{"compound": "Mn2CrSbO6", "space_group": "P2_1", "system": "(100) surface", "method": "r²SCAN+U", "surface energy σ [J m⁻²]": 1.19}
{"compound": "Ba2ZnO3", "space_group": "C2/c", "method": "r2SCAN meta-GGA", "theoretical E_g [eV]": 3.44}
{"compound": "Ac2MgSiN4", "space_group": "I-4", "method": "HSE06 hybrid DFT", "theoretical E_g^dir [eV]": 3.23, "theoretical band gap including spin-orbit coupling [eV]": 2.79}
{"compound": "Sr6Mn2TiGe3O18", "space_group": "Pmmm", "method": "r2SCAN meta-GGA", "calculated density [g/cm3]": 5.91, "cohesive energy E_c [eV atom⁻¹]": 5.49}
{"compound": "Mg3CdTe4", "space_group": "I-42m", "method": "HSE06+D3", "magnetic moment per atom [μ_B/atom]": 0.00}
{"compound": "NdPtPb", "space_group": "P-62m", "method": "r2SCAN meta-GGA", "modulus of rigidity [GPa]": 44, "Young's modulus [GPa]": 116}
{"compound": "Mg2RuO4", "space_group": "P4_122", "system": "(001) surface", "method": "r2SCAN meta-GGA", "remark": "may be polar", "surface energy σ [J m⁻²]": 1.49}
{"compound": "Ta10Ir2Ga3", "space_group": "Pnnm", "method": "r2SCAN meta-GGA", "calculated density [g/cm3]": 16.00, "E_hull (compound itself excluded from the hull) [meV per atom]": 53, "cohesive energy E_c [eV atom⁻¹]": 7.23, "density of states at the Fermi level [per eV per atom]": 0.66}
{"compound": "Sc5SiN5", "space_group": "P4/mmm", "method": "r2SCAN meta-GGA", "ΔH_f [eV atom⁻¹]": -1.87}
{"compound": "Sn(BF4)F", "space_group": "P2_1", "method": "r²SCAN+rVV10", "bulk modulus K [GPa]": 23}
{"compound": "KCa7GaSn6Te7O42", "space_group": "P3", "method": "a hybrid's calculation of manganese's light (HSE06 ΔSCF on r²SCAN+U's structure, scaled to measurement)", "Mn²⁺ emission energy [eV]": 1.84}
{"compound": "RbLiO", "space_group": "Pnma", "method": "r2SCAN meta-GGA", "mean atomic volume [Å^3/atom]": 16.9, "experiment": "volume = 17.11 Å³/atom (diffraction)"}
{"compound": "LiCuTe", "space_group": "F-43m", "method": "DD-r²SCANH with spin-orbit coupling", "theoretical E_g [eV]": 1.83}
{"compound": "Sc8Ti7N14", "space_group": "C2/m", "method": "r2SCAN meta-GGA", "calculated density [g/cm3]": 4.73, "E_hull (compound itself excluded from the hull) [meV per atom]": 9, "cohesive energy E_c [eV atom⁻¹]": 6.59, "density of states at the Fermi level [per eV per atom]": 0.20}
{"compound": "La7Ni8InO16(O2)8", "space_group": "P1", "method": "r²SCAN+U", "mean atomic volume [Å^3/atom]": 12.7}
{"compound": "B6O", "space_group": "R-3m", "method": "r2SCAN meta-GGA", "bulk modulus K [GPa]": 237, "experiment": "bulk modulus = 228 GPa"}
{"compound": "Li4Ta7PoO22", "space_group": "R-3", "method": "r²SCANh", "mean atomic volume [Å^3/atom]": 12.2}
{"compound": "Mg3Mn3V4O16", "space_group": "R32", "system": "(11-20) surface", "method": "r²SCAN+U", "surface energy σ [J m⁻²]": 1.07}
{"compound": "Be8Se3S5", "space_group": "P-4", "system": "(102) surface", "method": "r2SCAN meta-GGA", "surface energy σ [J m⁻²]": 0.64}
{"compound": "Cu3TaO4", "space_group": "C2/c", "system": "no spin", "method": "r²SCAN+U+rVV10", "calculated density [g/cm3]": 7.56}
{"compound": "ScZrC", "space_group": "Pmmn", "method": "r2SCAN meta-GGA", "magnetic moment per atom [μ_B/atom]": 0.00}
{"compound": "Sc4SeS5", "space_group": "C2/m", "method": "HSE06 hybrid DFT", "theoretical E_g^dir [eV]": 0.99, "theoretical band gap including spin-orbit coupling [eV]": 0.95}
{"compound": "(As4S4)(S8)4", "space_group": "C222", "method": "r²SCAN+rVV10", "ΔH_f [eV atom⁻¹]": -0.01}
{"compound": "FeAsO4", "space_group": "Pnma", "system": "(010) surface", "method": "r²SCAN+U", "surface energy σ [J m⁻²]": 0.44}
{"compound": "U3Hf5C8", "space_group": "C2/m", "system": "(001) surface", "method": "DFT (PBEsol)", "work function [eV]": 2.42}
{"compound": "kyanite-type Al2GeO5", "system": "F interstitial", "method": "the study of a defect (r²SCAN, against HSE06's band edges, with one trapped carrier's self-interaction removed)", "defect formation energy at mid-gap under the most favorable growth conditions [eV]": 3.97, "formation energy of interstitial F at mid-gap, referenced to elemental F [eV]": 0.79}
{"compound": "Y16PtSi11", "space_group": "P-4", "method": "r2SCAN meta-GGA", "bulk modulus K [GPa]": 73}
{"compound": "CaCe4N6", "space_group": "C2/m", "method": "r2SCAN meta-GGA", "ΔH_f [eV atom⁻¹]": -1.44}
{"compound": "RbKSn2O3", "space_group": "R-3m", "method": "r2SCAN meta-GGA", "magnetic moment per atom [μ_B/atom]": 0.00}
{"compound": "MgNiTa4O12", "space_group": "Cmmm", "system": "(110) surface", "method": "r2SCAN meta-GGA", "surface energy σ [J m⁻²]": 1.33}
{"compound": "BaSr3(O2)4", "space_group": "Cmmm", "method": "r²SCAN+rVV10", "calculated density [g/cm3]": 5.08, "E_hull (compound itself excluded from the hull) [meV per atom]": 15, "cohesive energy E_c [eV atom⁻¹]": 4.72}
{"compound": "ZnAl2GeP4", "space_group": "I-4", "method": "HSE06 hybrid DFT", "theoretical E_g^dir [eV]": 2.07, "theoretical band gap including spin-orbit coupling [eV]": 1.94}